rev-vdW-DF2 predicts that PbCdBr4 [P2/m] has a calculated minimum direct energy gap of 2.899 eV.
DFT (PBEsol) predicts that AsSbSeTe2 [Imm2, orthorhombic] has a near-Fermi-level density of states (DOS, window half-width ≈ 0.2 eV) of 0.576 states/eV per atom.
LDA+SOC predicts that TaSSe [P63mc, hexagonal] has a near-Fermi-level density of states (DOS, window half-width ≈ 0.2 eV) of 0.756 states/eV per atom.
DFT-LDA gives TiCoSi [Pnma, orthorhombic] a V/N of 12 Å³ per atom.
DFT-LDA predicts that Bi3SbS2Te4 [Cm, monoclinic] (shear strain of +3.38% between the [100] and [010] directions) has a calculated E_gap of 0.0 eV.
DFT (PBE) predicts that NbO2 [I41/a, tetragonal] has a length of lattice vector a of 9.721 Å, a c-axis lattice parameter of 6.043 Å, a calculated density of 5.811 g/cc and an average nearest-neighbour interatomic distance of 1.959 Å. In experiments on NbO2 (tetragonal, I41/a), the density is 5.9 g/cm³ (theoretical density).
AM05 predicts that W4S5Se3 [P3m1, trigonal] has a harmonic mean of the directional hole effective masses of 0.833 m0.
PET-OMAD-S (machine-learned potential) predicts that Al2AsSb [R3m] has a formation energy of -0.2 eV/atom.
DFT (PBEsol) predicts that a sheet of GeSb2S4 (-1% biaxial strain in its plane) has a strain energy of 1.667 meV/atom.
DFT (PBEsol) predicts that CrNb3S6 [P6322, hexagonal] (ISPIN = 1) has a length of lattice vector a of 5.684 Å, a c-axis lattice parameter of 11.63 Å, a calculated density of 5.337 g/cc and an average nearest-neighbour interatomic distance of 2.345 Å. When CrNb3S6 (hexagonal Nb3CoS6 type, P6322) is measured, a = 5.741, c = 12.101 Å (powder x-ray diffraction).
PBE+D3(BJ) predicts that Hf2SnPtS8 [P2/m] (-0.8% uniaxial strain along [100]) has a harmonic mean of the directional hole effective masses of 0.652 m0, a strain energy of 0.621 meV/atom and a uniaxial tensile stress (negative in compression) of -1.127 GPa.
DFT (PBE) predicts that a free-standing 2D crystal of InTe (constrained to the InSe lattice) has an IP of 5.0 eV.
r2SCAN+rVV10 predicts that SiGe5N8 [Pm] (remark: doubtful: it includes the strain energy of another functional's geometry) has a formation energy of -0.4 eV/atom.
r2SCAN meta-GGA gives Cu2ZnSnO4 [P-3m1, trigonal] a near-Fermi-level density of states (DOS, window half-width ≈ 0.2 eV) of 0.371 states/eV per atom, a spin polarization near the Fermi level of -70.23 % and a largest on-site spin moment of 0.188 μB.
r2SCAN meta-GGA gives BaMgTe2O7 [Ama2, orthorhombic] a length of lattice vector a of 5.572 Å, a lattice parameter b of 15.26 Å, a c-axis lattice parameter of 7.308 Å, a calculated density of 5.654 g/cc and an average nearest-neighbour interatomic distance of 1.989 Å. In the lab, it shows a = 5.558, b = 15.215, c = 7.307 Å (296 K, diffraction, on the paper's own axes).
GFN1-xTB (tight binding) gives CoNiSi4 [P4/mmm, tetragonal] (at 6 GPa) a lowest optical phonon frequency at Γ (imaginary shown as negative) of 30.66 cm-1.
GFN1-xTB (tight binding) gives Ge5Si3 [P3m1, trigonal] (at 2 GPa) (remark: doubtful: the gap is so narrow that the bands may be crossed or inverted) a calculated E_gap of 0.1 eV.
DFT (PBE) gives Pb3Ge13 [P3m1, trigonal] a length of lattice vector a of 4.228 Å, a c-axis lattice parameter of 28.19 Å, a calculated density of 5.958 g/cc, an average nearest-neighbour interatomic distance of 2.551 Å, a minimum first-shell distance around Ge of 2.475 Å and a longest center-to-vertex distance in the Ge coordination polyhedron of 2.807 Å.
PET-OMAD-S+D3(BJ) (machine-learned potential) predicts that AlSc2In2N5 [R3m, rhombohedral] has a B_0 of 213 GPa.
DFT (PBEsol) predicts that PtPb4 [P4/nbm] (at 6 GPa) has a ΔV/V_0 of -7.802 %.
PBE+D3+SOC predicts that KSrBr3 [P4/mbm] (on the lattice of KSrCl3) (remark: doubtful) has a harmonic mean of the directional hole effective masses of 0.959 m0.
PET-MAD-S 1.6 (machine-learned potential) predicts that Mo4Ge3Sn [R3m, rhombohedral] has a single-crystal elastic constant C44 of 36.91 GPa, a ν_H of 0.378, a v_L (polycrystal) of 4.518 km s⁻¹, a polycrystalline shear wave velocity of 2.004 km s⁻¹ and a θ_D from elastic constants of 258.0 K.
PBE+D3(BJ) predicts that PbO [P4/nmm, tetragonal] (constrained to the SnO lattice) has an average nearest-neighbour interatomic distance of 2.285 Å and a mean distance d_avg of the 4 nearest atoms from the Pb site of 2.285 Å.
DFT-LDA predicts that ZrTa2C3 [C2/m, monoclinic] (C2/m ordered phase) has a near-Fermi-level density of states (DOS, window half-width ≈ 0.4 eV) of 0.278 states/eV per atom and a ΔE relative to the Immm configuration of -10.47 meV/atom.
DFT (PBE) predicts that MgZn2O3 [P3m1, trigonal] has a lowest optical phonon frequency at Γ (imaginary shown as negative) of 80.10 cm-1.
Tersoff (force field) gives SiC7 [P-43m, cubic] (+2% isotropic strain within the (001) plane) a strain energy of 13.17 meV/atom and an average in-plane stress (tensile positive) of 15.21 GPa.
DFT (PBE) gives PtFe [Pm-3m] (remark: not the ground state) a largest on-site spin moment of 3.021 μB. As measured, PtFe (chemically ordered) has an ordered moment of 2.8 μB (for Fe, neutron diffraction).
DFT-LDA predicts that a free-standing 2D crystal of FeSe (+0.5% in-plane biaxial strain) (remark: doubtful) has an E_vac − E_F of 4.4 eV.
DFT (PBE) gives orthorhombic tridymite (SiO2) [C2221, orthorhombic] (+2% isotropic strain within the (001) plane) a V/N of 16 Å³ per atom. In experiments on unstrained SiO2 (C2221), the volume is 15.08 Å³/atom (diffraction).
GFN1-xTB (tight binding) predicts that Pb3CdSeTe3 [Amm2] has an arithmetic mean of the Voigt and Reuss shear moduli of 30.13 GPa, an E_VRH of 79.58 GPa, a ν_H of 0.321, a v_L (polycrystal) of 3.644 km s⁻¹, a polycrystalline shear wave velocity of 1.872 km s⁻¹ and a θ_D from elastic constants of 203.5 K.
r2SCAN meta-GGA predicts that Ni4GeSi3 [R3, rhombohedral] has a calculated E_gap of 0.0 eV.
HSE06@PBE predicts that GaAl2PAs2 [Imm2, orthorhombic] (constrained to the InAl2PAs2 lattice) has a calculated E_gap of 1.8 eV.